DFT results

GFN1-xTB (tight binding) run on Cu7Sn (Fm-3m) finished: longitudinal sound speed in the polycrystalline material = 4.113 km s⁻¹, transverse sound velocity vt of the polycrystalline aggregate = 1.929 km s⁻¹, elastic Debye temperature θD = 268.2 K
DFT-PBEsol run on InAg2F5 (Cmcm, No. 63), -0.5% biaxial strain in the (010) plane finished: electron effective mass = 0.48 m_e
DFT-HSE06 run on NbLi3O4 (C2/m, No. 12) finished: calculated lowest direct band-gap energy E_dir = 3.873 eV
PET-OMat-S (machine-learned potential) run on Ti2Ru7 (Fmmm) finished: volume = 14.8 Å3/atom
DFT-HSE06 run on HfZrMoTiO8 (P222) finished: longest O–X distance (X = first-shell neighbor) = 2.149 Å
DFT-r2SCAN run on K4Na2SbBi (P-6m2, No. 187), -3.6% uniaxial strain along [1-100] finished: volume = 37.7 Å3/atom
PET-MAD-S 1.6 (machine-learned potential) run on HgNa2Cs2Sb2 (R-3m, No. 166) finished: elastic constant C11 = 19.79 GPa, elastic constant C12 = 5.65 GPa, elastic constant C13 = 5.90 GPa, elastic constant C33 = 30.98 GPa, elastic constant C44 = -4.91 GPa
LAK run on SnCdZn2Ca2Ba (R3m, No. 160) (remark: doubtful: it includes the strain energy of another functional's geometry) finished: E_form = -0.31 eV/atom
OFR2 run on SnNi3 (Fm-3m, No. 225) finished: volume = 12.5 Å3/atom [expt.: volume 13.37 Å³/atom (diffraction)]
GW (G0W0 from PBE) run on Sr3Sb2O8 (R-3m, No. 166) finished: calculated E_gap = 4.85 eV
r2SCAN0 run on Tl6OSe2 (P-3m1, No. 164) finished: calculated lowest direct band-gap energy E_dir = 1.932 eV
DFT-r2SCAN run on In4Ga3AlAs8 (P-4m2), on the lattice of In4Ga3AlSb8 finished: 589 nm reflectivity = 41.04 %, real part of the complex refractive index at 589 nm = 3.436, extinction coefficient at 193 nm = 2.064
DFT (LDA) run on BiSbS3 (Cc, No. 9) (remark: doubtful: it includes the strain energy of another functional's geometry) finished: E_form = -0.33 eV/atom
DFT-r2SCAN run on Bi2Tl (P6/mmm, No. 191) finished: a-axis lattice constant = 5.694 Å, c = 3.442 Å, density = 10.69 g/cm³, mean distance to the closest neighbouring atom = 3.339 Å [expt.: a = 5.68, c = 3.37 Å (hexagonal AlB2-type, powder XRD)]
DFT (LDA) run on FeCoNi2B4 (Pm) finished: electronic density of states near the Fermi level (within about 0.2 eV) = 0.426 states/eV per atom
DFT-r2SCAN run on Fe2HfYCGe2 (Cm, No. 8) finished: electronic density of states near the Fermi level (within about 0.2 eV) = 0.456 states/eV per atom